- ZnBiI [Cmcm], under uniaxial strain of +1.6% in the [001] direction, other dimensions fixed: r2SCAN+D3(BJ)-ATM E_strain 1.403 meV atom⁻¹, tension-positive uniaxial stress 0.769 GPa
- In3GaSe2S2 [R3m], +1% (0001) biaxial strain: N12-SX theoretical bandgap energy 1.39 eV
- NbMoGe2 [Imm2]: AM05 ΔEf -0.15 eV per atom
- CuRhSe2 [R-3m]: PBEsol reflectance R at λ = 589 nm 67.19 %, index of refraction n for 589 nm light 2.445, extinction coefficient at 589 nm 4.236, index of refraction n for 193 nm light 1.368, extinction coefficient at 193 nm 1.875
- Sn2Ge3S2Te3 [Cm], -0.5% uniaxial strain parallel to [100]: HSE06 lattice parameter along the a axis 7.668 Å, b-axis lattice constant 4.147 Å, cell parameter along the c axis 16.96 Å, density ρ 5.588 g/cc, average nearest-neighbor distance 2.675 Å, shortest Ge nearest-neighbour distance 2.446 Å
- NiGa2O4 [P-3m1]: rVV10 (remark: without LO-TO splitting) highest phonon wavenumber at q = 0 (without LO–TO splitting) 671 cm^-1
- Sr2IrPdN2 [Pmmm]: PBEsol (remark: doubtful) electron-phonon resistivity at 300 K 4.7 uOhm cm
- LaZnGa [P6_3/mmc]: PBEsol volume 22.4 Å^3/atom
- K2CaPbBr6 [R3]: HSE06 (remark: without LO-TO splitting) highest phonon wavenumber at q = 0 (without LO–TO splitting) 173 cm^-1
- tetradymite-type Bi2Te2Se [R-3m], -3% uniaxial strain along [1-100]: PET-OMat-S+D3(BJ) (machine-learned potential) (remark: without LO-TO splitting) highest phonon wavenumber at q = 0 (without LO–TO splitting) 153 cm^-1 [lab value: unstrained Bi2Te2Se (R-3m): highest zone-centre phonon = 154.7 cm⁻¹ (4 K, Raman scattering)]
- NaBiSe2 [R3m]: PET-OMAD-S (machine-learned potential) isotropic shear modulus μ (Hill approximation) 14.92 GPa, Hill Young's modulus EH 39.06 GPa, c11 63.21 GPa, c12 21.99 GPa, c13 18.83 GPa, c33 61.49 GPa
- wurtzite BeS [P6_3mc]: SCAN0 theoretical lowest direct band-gap energy E_dir 7.300 eV
- VWS3Se [P3m1]: rVV10 volume 19.0 Å^3/atom
- PtS [P4_2/mmc], -0.8% (110) biaxial strain: PBEsol (remark: without LO-TO splitting) highest phonon wavenumber at q = 0 (without LO–TO splitting) 480 cm^-1
- NbFe4 [I4/mmm]: PBEsol magnetization M 1.59 μ_B/atom
- Hg3SSe2 [P3m1]: PET-MAD-S 1.6 (machine-learned potential) volume 28.6 Å^3/atom
- IrCu2 [P-62m]: r2SCAN ΔEf 0.23 eV per atom
- ScRhGaAl4 [P4/mmm]: HSEsol+SOC theoretical bandgap energy 0.00 eV
- Zr2PdP3 [P-4m2]: HSE06 lowest zone-centre optic mode frequency (negative when imaginary) 68.16 cm^-1
- Ga5AlN6 [Cmmm], +2% biaxial strain in the (001) plane: HSE06 theoretical lowest direct band-gap energy E_dir 2.248 eV
- W4Ag [I4/mmm]: PBEsol volume 16.0 Å^3/atom
- AlGaN2 [Cmmm]: PBEsol highest Γ-point phonon frequency of the simulation cell 764.5 cm^-1, mixing enthalpy with respect to P42/mnm GaN and P42/mnm AlN 7.377 meV atom⁻¹
- Nb2Ru6B [Fm-3m]: SevenNet-0 (machine-learned potential) incompressibility 236 GPa
- θ-MnN [I4/mmm], +0.8% biaxial strain in the (001) plane: PBEsol magnetization M 0.00 μ_B/atom
- CdHg3Zn2Se6 [Cm]: PBEsol incompressibility 54 GPa
- Ta5Mo2 [I4/mmm]: r2SCAN lattice parameter along the a axis 3.240 Å, cell parameter along the c axis 22.99 Å, density ρ 15.10 g/cc, average nearest-neighbor distance 2.797 Å
- Pd3AgCu2 [P-3m1], [11-20]–[0001] shear strain: +2.4%: PET-OMat-S (machine-learned potential) (remark: without LO-TO splitting) highest phonon wavenumber at q = 0 (without LO–TO splitting) 234 cm^-1
- SnGe [P-3m1], +0.8% (0001) biaxial strain: SevenNet-0 (machine-learned potential) volume 30.3 Å^3/atom
- TaNi2Cu [P4/mmm]: RPA@r2SCAN ΔEf -0.10 eV per atom
- FePd [I4_1/amd], +0.5% (001) biaxial strain: HSE06 (remark: without LO-TO splitting) highest phonon wavenumber at q = 0 (without LO–TO splitting) 240 cm^-1
- Hf2GaC [R-3m]: r2SCAN product of resistivity and electron mean free path in the ab plane 13.05 10⁻¹⁶ Ω m², ρ0λ along c 40.46 10⁻¹⁶ Ω m²
- Zr2PdAg3In2 [P-4m2]: HSE06 theoretical bandgap energy 0.00 eV